Calculated properties

EAM (force field) run on tetragonal Pd5Cu4 (I4/mmm, no. 139), (100) in-plane biaxial strain of +2% finished: V/N = 13.9 A^3/atom
HSE06+D3 run on C16H11BrO (P21/c), at 3 GPa finished: V/N = 9.0 A^3/atom; vs experiment: C16H11BrO (P21/c) at ambient pressure: volume = 10.64 Å³/atom (153 K, diffraction)
BEEF-vdW run on cubic Cr3Sn (Pm-3n, no. 223) finished: V/N = 13.8 A^3/atom
r2SCAN run on UIn3 (Pm-3m) finished: V/N = 24.8 A^3/atom; vs experiment: volume = 24.35 Å³/atom (diffraction)
r2SCAN50 run on MgNiSn2O6 (R3), spins alternating (10-11) planes finished: V/N = 10.8 A^3/atom
HSE06 run on Na4Co7O16 (P21) finished: V/N = 10.8 A^3/atom
r2SCAN run on monoclinic La3AsOS2 (C2/m, no. 12) finished: V/N = 25.3 A^3/atom
MACE-MPA-0 (machine-learned potential) run on PtAuO2 (P2/m) finished: V/N = 15.0 A^3/atom
r2SCAN+rVV10 run on C5H3Br2N (Fmm2) finished: V/N = 14.1 A^3/atom
HSE06+D3(BJ) run on tetragonal carbon disulfide (P4_2/mnm, no. 136) finished: V/N = 26.3 A^3/atom
PET-MAD-S 1.6 (machine-learned potential) run on orthorhombic CaAu5Si2 (Immm, no. 71), +0.5% [010] uniaxial strain finished: V/N = 19.0 A^3/atom
HSE06 run on tetragonal Ag2CuRu2 (I4/mmm, no. 139) finished: V/N = 14.8 A^3/atom
r2SCAN run on tetragonal Ni3Co4Al (P4/mmm, no. 123) finished: V/N = 11.0 A^3/atom
SevenNet-l3i5+D3(BJ) (machine-learned potential) run on tetragonal Hf3SiO8 (I-42m, no. 121) finished: V/N = 10.5 A^3/atom
r2SCAN run on tetragonal CaCuOS (P4/nmm, no. 129) finished: V/N = 18.3 A^3/atom
r2SCAN run on rock-salt yttrium monotelluride (Fm-3m, no. 225) finished: V/N = 29.3 A^3/atom; vs experiment: volume = 28.57 Å³/atom (diffraction)
PET-OMat-S (machine-learned potential) run on Ga4BP5 (R3m) finished: V/N = 19.0 A^3/atom
PBEsol run on rhombohedral B5P2Bi2Sb (R3m, no. 160), (11-20) in-plane biaxial strain of -2.4% finished: V/N = 15.5 A^3/atom
r2SCAN run on monoclinic Ti3Sn2N5 (C2/m, no. 12), (010) in-plane biaxial strain of -3% finished: V/N = 11.9 A^3/atom
MS1 run on tetragonal TiMnIrRu (P4_2/mmc, no. 131) finished: V/N = 14.0 A^3/atom
TM run on orthorhombic Ga2CrTeO8 (Cmmm, no. 65), (001) in-plane biaxial strain of -2.4% finished: V/N = 10.0 A^3/atom
HSE12s run on cubic Ti3Sn (Pm-3m, no. 221), (001) in-plane biaxial strain of -1.6% finished: V/N = 17.7 A^3/atom
SevenNet-0 (machine-learned potential) run on Sc2CdS4 thiospinel finished: V/N = 22.7 A^3/atom
SG4 run on SO2 (Ima2) finished: V/N = 27.4 A^3/atom; vs experiment: SO2 (Aea2): volume = 18.45 Å³/atom (143 K, diffraction)
PET-OMat-S (machine-learned potential) run on tetragonal indium monoselenide (I4/mmm, no. 139) finished: V/N = 25.7 A^3/atom
r2SCAN run on PbGe4SiN8 (I-4), +1.6% uniaxial strain along [001] finished: V/N = 12.0 A^3/atom
r2SCAN run on monoclinic CuAl6 (C2/m, no. 12), at 15 gigapascals finished: V/N = 13.5 A^3/atom
r2SCAN run on hexagonal FeCoPt2Ni2 (P-6m2, no. 187), at 2 gigapascals finished: V/N = 12.6 A^3/atom
PBEsol run on hexagonal Gd6CoTe2 (P-62m, no. 189), -3% [0001] uniaxial strain finished: V/N = 25.4 A^3/atom
r2SCAN run on WCu7 (Fm-3m) finished: V/N = 12.3 A^3/atom
rVV10 run on triclinic C16Cl8N2 (P-1, no. 2) finished: V/N = 15.6 A^3/atom
MACE-MPA-0 (machine-learned potential) run on triclinic gallium niobate (P1, no. 1), P1 ordering, 59% unlike pairs finished: V/N = 13.3 A^3/atom; vs experiment: GaNbO4 (C2): volume = 12.59 Å³/atom (diffraction)